Calculated properties

WRuCoNi (Pmmm), +3% biaxial strain in the (001) plane, other dimensions held; PET-OMat-S (machine-learned potential) (remark: without LO-TO splitting); highest phonon wavenumber at q = 0 (without LO–TO splitting) 222 cm-1
CsAuPbTe₂ (Cmme, No. 67); SevenNet-0 (machine-learned potential) (remark: without LO-TO splitting); highest phonon wavenumber at q = 0 (without LO–TO splitting) 167 cm-1
IrZnGa (P-62m); DFT-r2SCAN; length of lattice vector a 7.111 Å; unit-cell parameter c 2.991 Å; ρ 12.45 g/cm^3; average nearest-neighbor distance 2.583 Å
Pt₂ZrS₄Te₂ (P3m1, No. 156), on the lattice of Hf2ZrS4Te2; optB88-vdW; density of states within about 0.2 eV of the Fermi energy 0.205 states/eV per atom
YCo₂Si₂ (I4/mmm, No. 139), on the lattice of CaCo2Si2; DFT-PBEsol; lowest Γ-point phonon frequency excluding acoustic modes (imaginary reported as negative) 170.8 cm-1
BaTiRuAs₂ (I4̄m2, No. 119); SevenNet-0 (machine-learned potential); ΔH_f -0.90 eV atom⁻¹
FrAu2CuTe2 (C2/m); DFT-HSE06; calculated direct band gap 1.711 eV
Rb₄H₄TeS₃ (Cm, No. 8); DFT-PBEsol (remark: without LO-TO splitting); highest phonon wavenumber at q = 0 (without LO–TO splitting) 3956 cm-1
ordered MgBiS₂Br₀.₅Cl₀.₅ (Cm, No. 8); DFT-PBEsol; lowest Γ-point phonon frequency excluding acoustic modes (imaginary reported as negative) 40.20 cm-1; direction-averaged optical dielectric constant 7.237; mean long-wavelength refractive index 2.690
Rh₃Pd₃Zn₃InGa₂ (Cmm2, No. 35); DFT-HSE06; volume per atom 14.4 Å^3/atom
Cr₄N (Cmmm, No. 65), at 2.5 GPa; AM05; volume per atom 10.0 Å^3/atom
theta-Al2O3 (C2/m); CAM-B3LYP; calculated direct band gap 10.32 eV; vs expt.: Al2O3 (α (sapphire), R-3c): band gap = 8.8 eV
Mg₂IrAl₃ (P6₃/mmc, No. 194); DFT-HSE06 (remark: doubtful: it includes the strain energy of another functional's geometry); ΔH_f -0.51 eV atom⁻¹
AuCu₂SbS₄ (I4̄2m, No. 121), -2% uniaxial strain along [001]; DFT-PBEsol (remark: without LO-TO splitting); highest phonon wavenumber at q = 0 (without LO–TO splitting) 309 cm-1
ordered In₀.₇₅Ga₀.₂₅P₀.₂₅Sb₀.₇₅ (Pm, No. 6), +3% shear strain between [001] and [010]; SOGGA (remark: without LO-TO splitting); highest phonon wavenumber at q = 0 (without LO–TO splitting) 289 cm-1
In2AlNSb2 (I-4m2); DFT-PBEsol (remark: without LO-TO splitting); highest phonon wavenumber at q = 0 (without LO–TO splitting) 353 cm-1
ordered CdSi₀.₅Ge₀.₅P₀.₅As₁.₅ (P1, No. 1); PBE0; calculated direct band gap 1.852 eV
Pt3IrSi2 (Cm); DFT-PBEsol (remark: doubtful: it relaxed to a cell whose proportions differ from the given one's by over 8%); room-temperature resistivity 3.0 micro-ohm cm
MoP₂ (Cmc2₁, No. 36), +1% biaxial strain in the (100) plane; r2SCAN+rVV10; calculated electronic band gap 0.00 eV; vs expt.: unstrained MoP2 (orthorhombic Cmc21): band gap = 0 eV (metallic, no gap)
Pb₃Ga₃Ge₂SbO₁₄ (P321, No. 150); DFT-HSE06 (remark: without LO-TO splitting); highest phonon wavenumber at q = 0 (without LO–TO splitting) 850 cm-1
Hf2Te2SeS7 (P1); r2SCAN+D3(BJ); volume per atom 24.0 Å^3/atom
Ca2AgZn (P4/mmm); DFT-PBEsol (remark: without LO-TO splitting); highest phonon wavenumber at q = 0 (without LO–TO splitting) 196 cm-1
LaLuCo2Si2 (Imma), -1.2% uniaxial strain along [100]; DFT-HSE06 (remark: doubtful); calculated direct band gap 0.517 eV
Zr₂MoB₆ (P6/mmm, No. 191); DFT-r2SCAN; phonon contribution to the basal-plane electrical resistivity at 300 K 20.89 micro-ohm cm; 300 K lattice-scattering resistivity along c 22.04 micro-ohm cm; λ 0.697; conduction-electron mean free path at 300 K 5.012 nm